{"formula": "monoclinic Fe2O5P", "sg": "No. 15", "xc": "r2SCAN+U", "ρ_calc [g/cm³]": 4.11, "experimental value": "Fe2O5P (Pnma): density = 4.18 g/cm³ (single crystal, direct density measurement)"}
{"formula": "monoclinic Nb4Na2O11", "sg": "No. 8", "xc": "r²SCAN", "average volume per atom [Å³/atom]": 11.7, "experimental value": "Nb4Na2O11 (C2/c): volume = 12.01 Å³/atom (diffraction)"}
{"formula": "orthorhombic BiSrLi", "sg": "No. 62", "xc": "r2SCAN+rVV10", "magnetic moment [μB per atom]": 0.00}
{"formula": "CaAl2Si2-type BaMg2As2", "sg": "P-3m1", "xc": "r2SCAN+rVV10", "bulk modulus [GPa]": 51}
{"formula": "hexagonal Ir3CaGe2", "sg": "No. 191", "xc": "r²SCAN", "heat of formation [eV/atom]": -0.56}
{"formula": "orthorhombic rubidium manganese trichloride (RbMnCl3)", "sg": "No. 74", "xc": "r2SCAN+U", "ρ_calc [g/cm³]": 2.43, "E_hull (compound itself excluded from the hull) [meV per atom]": 47, "experimental value": "RbMnCl3 (hexagonal, hexagonal BaTiO3 type, P63/mmc): density = 3.09 g/cm³ (pycnometry)"}
{"formula": "monoclinic HfSc2CaO6", "sg": "No. 4", "xc": "r²SCAN", "heat of formation [eV/atom]": -3.67}
{"formula": "CsNa2Au3Bi2", "sg": "P-3m1", "xc": "r2SCAN+rVV10", "bulk modulus [GPa]": 24}
{"formula": "orthorhombic CaEuC2O6", "sg": "No. 31", "xc": "r²SCAN", "ρ_calc [g/cm³]": 4.30, "E_hull (compound itself excluded from the hull) [meV per atom]": 7, "cohesive energy Ec [eV/atom]": 6.06}
{"formula": "monoclinic Ni2ErB2", "sg": "No. 15", "xc": "GGA-PBE", "remark": "4f moments left out", "magnetic moment [μB per atom]": 0.00}
{"formula": "KLiCdS2", "sg": "I-4m2", "xc": "r2SCAN+rVV10", "magnetic moment [μB per atom]": 0.00}
{"formula": "triclinic CrThP2O8", "sg": "No. 2", "xc": "r2SCAN+U", "ρ_calc [g/cm³]": 5.59, "E_hull (compound itself excluded from the hull) [meV per atom]": 47}
{"formula": "orthorhombic NbCaF7", "sg": "No. 59", "xc": "HSE", "computed Eg (direct) [eV]": 6.84, "ρ_calc [g/cm³]": 3.19}
{"formula": "monoclinic BeNb2Hf4P", "sg": "No. 5", "xc": "r²SCAN", "ρ_calc [g/cm³]": 10.84, "E_hull (compound itself excluded from the hull) [meV per atom]": 63, "cohesive energy Ec [eV/atom]": 6.10, "total density of states (TDOS) at EF [per eV per atom]": 0.74}
{"formula": "orthorhombic lithium ozonide (LiO3)", "sg": "No. 44", "xc": "r²SCAN", "maximum local magnetic moment [Bohr magnetons]": 0.27, "saturation magnetization [T]": 0.00, "energy advantage of parallel spin alignment over the best alternative arrangement [meV per magnetic atom]": -26}
{"formula": "MoSiTe3", "sg": "R-3", "xc": "r2SCAN+rVV10", "ρ_calc [g/cm³]": 5.88, "E_hull (compound itself excluded from the hull) [meV per atom]": 115, "cohesive energy Ec [eV/atom]": 3.79}
{"formula": "rhombohedral IrNiPb2O6", "sg": "No. 160", "xc": "GGA-PBE", "heat of formation [eV/atom]": -0.79}
{"formula": "Sr4Mn3O10", "sg": "Cmce", "xc": "r2SCAN+U", "maximum local magnetic moment [Bohr magnetons]": 2.53, "saturation magnetization [T]": 0.00, "energy advantage of parallel spin alignment over the best alternative arrangement [meV per magnetic atom]": -23}
{"formula": "tetragonal HfCaCs2Te4", "sg": "No. 121", "xc": "r2SCAN+rVV10", "magnetic moment [μB per atom]": 0.00}
{"formula": "tetragonal ZnPd3Ni", "sg": "No. 129", "xc": "r²SCAN", "remark": "the magnetic order is undecided", "maximum local magnetic moment [Bohr magnetons]": 0.90, "saturation magnetization [T]": 0.00, "abs((N_↑ − N_↓)/(N_↑ + N_↓)) at EF [%]": 0.0, "energy advantage of parallel spin alignment over the best alternative arrangement [meV per magnetic atom]": 0.0}
{"formula": "orthorhombic PbPt5Ru4", "sg": "No. 65", "xc": "GGA-PBE", "computed E_gap [eV]": 0.00}
{"formula": "hexagonal Mn2Hf", "sg": "No. 194", "case": "NSP calculation", "xc": "r²SCAN", "heat of formation [eV/atom]": 0.05, "experimental value": "Mn2Hf (P63/mmc): formation enthalpy = -60.9 kJ/mol (powder, high-temperature direct synthesis calorimetry)"}
{"formula": "orthorhombic SnAg2Rb2Te4", "sg": "No. 42", "xc": "HSE", "average volume per atom [Å³/atom]": 35.1}
{"formula": "NaAl(CO3)2", "sg": "R-3", "xc": "r²SCAN", "ρ_calc [g/cm³]": 2.91, "E_hull (compound itself excluded from the hull) [meV per atom]": -83, "cohesive energy Ec [eV/atom]": 5.78}
{"formula": "Bh PtCo", "xc": "r²SCAN", "heat of formation [eV/atom]": -0.05, "experimental value": "PtCo (P4/mmm): formation enthalpy = -25 kJ/mol, or -0.13 eV/atom (thermochemical compilation)"}
{"formula": "Na2AgSbS4", "sg": "P-42m", "xc": "r²SCAN", "heat of formation [eV/atom]": -0.64}
{"formula": "Li11Ni2N5", "sg": "Cm", "xc": "r²SCAN", "magnetic moment [μB per atom]": 0.00}
{"formula": "rhombohedral ScAgTe2", "sg": "No. 166", "xc": "HSEsol", "heat of formation [eV/atom]": -0.90}
{"formula": "CoNi14In7", "sg": "Amm2", "case": "compare: mixture", "xc": "LDA against the same mixture relaxed again", "LDA energy relative to the mixture of competing phases [meV per atom]": 37}
{"formula": "hexagonal cesium hexafluorophosphate (CsPF6)", "sg": "No. 194", "xc": "r2SCAN0", "magnetic moment [μB per atom]": 0.00}
{"formula": "cubic SnZrBa2O6", "sg": "No. 225", "xc": "HSE", "average volume per atom [Å³/atom]": 14.3}
{"formula": "triclinic OsSi4As3P", "sg": "No. 1", "xc": "r²SCAN", "high-frequency dielectric constant ε∞ (r2SCAN)": 13.95}